| compound | space group | case | functional | remark | mean atomic volume [Å3/atom] | experiment |
|---|---|---|---|---|---|---|
| W₃Au | Pm-3n | uniaxial strain ε = +1.6% along [111] | DFT-PBEsol | - | 15.9 | - |
| Cu₃Ag | Pmm2 | - | DFT-PBEsol | - | 12.8 | - |
| SrAg2SnS4 | I222 | -2.4% uniaxial strain along [010] | DFT-r2SCAN | - | 23.9 | - |
| VSe | P6₃/mmc | ε_biax = -2% in the (0001) plane | DFT-HSE06 | not the ground state | 18.9 | unstrained VSe (P63/mmc): volume 16.59 Å³/atom (diffraction) |
| W6PtCu | P4/mmm | - | DFT-PBEsol | - | 15.0 | - |
| Sc3ZrPt2 | P4/mmm | - | MACE-MPA-0 (machine-learned potential) | - | 19.6 | - |
| VB₂F₈ | C2/m | - | r2SCAN+D3(BJ) | - | 11.5 | - |
| TiPdCuIn | F-43m | - | DFT-PBEsol | - | 15.4 | - |
| TaMo₃S₄Te₄ | Pm | - | rev-vdW-DF2 | - | 22.1 | - |
| MoP₂ | Cmc2₁ | - | DFT-r2SCAN | - | 14.8 | - |
| α-TeVO4 | P21/c | +0.5% biaxial strain in the (100) plane | DFT-PBEsol | - | 12.3 | unstrained TeVO4 (P21/c): volume 13.41 Å³/atom (diffraction) |
| OsSe₂Br₁₂ | C2/m | - | rVV10 | - | 30.6 | - |
| Mo3Cr2 | P4/mmm | - | SevenNet-l3i5 (machine-learned potential) | - | 14.1 | - |
| MgSn3C4N8 | R-3m | - | DFT-HSE06 | - | 14.9 | - |
| Na₃Mn₂BiO₆ | C2/m | at p = 15 GPa | DFT-r2SCAN | - | 10.8 | - |
| Cd₃Zn₂Se₃Te₂ | R3m | at p = 1 GPa | DFT-PBEsol | - | 22.2 | - |
| MoRu2Zn | Fm-3m | - | DFT-HSE06 | - | 13.8 | - |
| tetragonal KMnF₃ | I4/mcm | uniaxial strain ε = -3% along [001] | PET-OMat-S+D3(BJ) (machine-learned potential) | not the ground state | 14.9 | unstrained KMnF3 (Pm-3m): volume 14.70 Å³/atom (298 K, diffraction) |
| Ga₄Bi₃N | Pm-3m | - | DFT-r2SCAN | - | 23.0 | - |
| BaFe3O4 | Cmmm | - | DFT-PBEsol | - | 14.6 | - |
| BaSrRhGe | R3m | - | DFT-PBEsol | - | 33.9 | - |
| W₄AuGeC₂ | P-6m2 | - | DFT-HSE06 | - | 13.5 | - |
| Mg₂AsN₃ | Cmc2₁ | - | PET-OMat-S (machine-learned potential) | - | 12.4 | - |
| Fe₂Ni₇ | P-62m | ε_biax = +2.4% in the (10-10) plane | DFT-PBEsol | - | 10.9 | - |
| Ru₄Cu₃Al₃ | Cm | ε_biax = +1.6% in the (001) plane | DFT-PBEsol | - | 13.1 | - |
| Pt₇In₃ | C2/m | uniaxial strain ε = -1.6% along [010] | DFT-r2SCAN | - | 16.5 | - |
| CaBi₂TiO₆ | R3 | at p = 4 GPa | DFT-HSE06 | - | 13.5 | - |
| Fe₄Co₆Pd₅Pt | P-1 | - | DFT-PBEsol | - | 12.5 | - |
| Ga₃N₂As | R3 | - | DFT-r2SCAN | - | 14.8 | - |
| CoAg | R-3m | at p = 8 GPa | MACE-MPA-0 (machine-learned potential) | - | 13.9 | - |
| Sr4Ag3Sn | Pmm2 | - | DFT-PBEsol | - | 31.3 | - |
| C₄H₁₅B₁₁Br₆Pb | P-1 | - | r2SCAN+rVV10 | - | 13.5 | - |